We ran r2SCAN meta-GGA on GaFeMnNb [P-43m] (using the VMnFeGa cell parameters) (remark: doubtful: the cells may be in different spin or electronic states, so their differences needn't come from the stated change) and found that its net moment is 0.75 μB/atom. We ran rev-vdW-DF2 on SrPbPBr [R3m] and found that its mean electron mass is 0.26 m_e. When NiAlPt [P3m1] is calculated with HSE06 hybrid DFT, the calculated band gap is 0.00 eV. When TiLu3O [P4/mmm] (using the Gd3TiO cell parameters) is calculated with HSE06 hybrid DFT, the calculated band gap is 0.00 eV. We ran SevenNet-0 (machine-learned potential) on MnCoY2CSi2 [Cm] (remark: without LO-TO splitting) and found that its top optical phonon is 880 cm-1. In experiments on SiC (α, P63mc), the electron mass is 0.6 m_e (averaged effective mass). We ran DFT (PBEsol) on SiC [I-4] and found that its mean electron mass is 0.27 m_e. In the lab, unstrained CdSe (P63mc) shows a volume of 28.05 Å³/atom (diffraction). We ran OFR2 on cadmoselite (CdSe) (-2.4% uniaxial deformation along [1-100]) and found that its volume is 28.1 Å³/atom. We ran DFT (PBEsol) on Al2Ni3PdTi2 [P3m1] (+2% uniaxial deformation along [1-100]) and found that its density of states within about 0.2 eV of the Fermi level is 0.717 states/eV per atom, its energy relative to the unstrained cell is 3.203 meV/atom and its uniaxial stress, positive in tension is 3.786 GPa. When SiCl4 [I-43m] (at 1 gigapascals) is calculated with PBEsol+D3(BJ), the hole mass (harmonic mean over directions) is 1.904 m_e. When Ru5Pt2Si2Ge2 [P3m1] (at 15 GPa) is calculated with r2SCAN meta-GGA, the density of states within about 0.4 eV of the Fermi level is 0.667 states/eV per atom. We ran HSE06 hybrid DFT on CdHg2Zn2S5 [R3m] and found that its calculated band gap is 1.44 eV. We ran TPSS on W5Nb2 [R-3m] and found that its calculated band gap is 0.00 eV.